* ordered K0.5Na0.5BaBr3 (R3), (0001) plane strained biaxially by -0.75%: optPBE-vdW theoretical electronic band gap 4.5 eV
* Mg2Ge2PBiAs2 (C2): r²SCAN harmonic mean of the directional hole effective masses 0.164 m0, mixing energy relative to Mg2Ge2PAs3 and Mg2Ge2PBi3 in the C2 structure 14.83 meV per atom
* Ti4WCo3 (P4/mmm): EAM (force field) C44 91.72 GPa, ν_VRH 0.346, v_L (polycrystal) 5.270 km s⁻¹, S-wave velocity of the polycrystalline material 2.557 km s⁻¹, Θ_D (elastic) 347.4 K
* La3Y3Bi3Te2Se (Cm): r2SCAN+D3(BJ)-ATM formation energy -1.5 eV per atom
* Sr2LuWO6 (C2/m): AM05 formation energy -3.0 eV per atom
* TiSb2 (I4/mmm): GGA-PBEsol DOS near E_F (about ±0.2 eV) 0.646 states/eV per atom, Fermi-surface average of v_F 5.231 10⁵ m/s, direction-averaged Drude plasma frequency 5.432 eV, ω_p (basal plane) 5.508 eV, c-axis unscreened plasma energy 5.276 eV, directionally averaged resistivity–mean free path product 11.06 10⁻¹⁶ Ω m²
* La2Ni3Ge (R-3m): r²SCAN (remark: without LO-TO splitting) highest optical phonon frequency at Γ 191 cm-1
* Ni2As (Immm): GGA-PBEsol a-axis lattice constant 3.088 angstrom, b-axis lattice constant 3.849 angstrom, c-axis lattice parameter 6.375 angstrom, theoretical density 8.429 g cm⁻³, average nearest-neighbor distance ⟨d_NN⟩ 2.352 angstrom
* NaSnAs (P3m1): PET-MAD-S 1.6 (machine-learned potential) formation energy -0.4 eV per atom
* ordered Ta1.5Nb1.5S2 (Amm2): rev-vdW-DF2 mixing energy relative to Nb3S2 and Ta3S2 in the I4/mmm structure 6.423 meV per atom
* AlBiSe (P21/m), +2.4% uniaxial strain along [010], other dimensions held: rVV10 lowest q = 0 optical phonon frequency ν_opt (minus sign if imaginary) 45.43 cm-1
* 15R-ZnS (R3m), (0001) plane strained biaxially by +1.6%: AM05+U cell volume per atom 19 Å³ per atom; vs expt.: unstrained ZnS (15-layer polytype, R3m): volume 19.85 Å³/atom (diffraction)
* KIrS2 (R3m), +1.5% uniaxial strain along [0001]: SOGGA11-X theoretical minimum direct band gap 4.484 eV, E_strain 1.381 meV per atom, uniaxial stress σ (positive in tension) 1.413 GPa
* Sc2Bi3Sb3S12 (R3): SevenNet-l3i5 (machine-learned potential) cell volume per atom 27 Å³ per atom
* ZnReO3 (R-3), on the lattice of ZnMnO3: GGA-PBEsol (remark: without LO-TO splitting) highest optical phonon frequency at Γ 821 cm-1
* AuScS2 (R-3m): MACE-MPA-0 (machine-learned potential) shear modulus (VRH average) 24.63 GPa, modulus of elasticity (Hill average) 66.37 GPa, C11 81.24 GPa, C12 36.27 GPa, C13 66.29 GPa, C33 275.2 GPa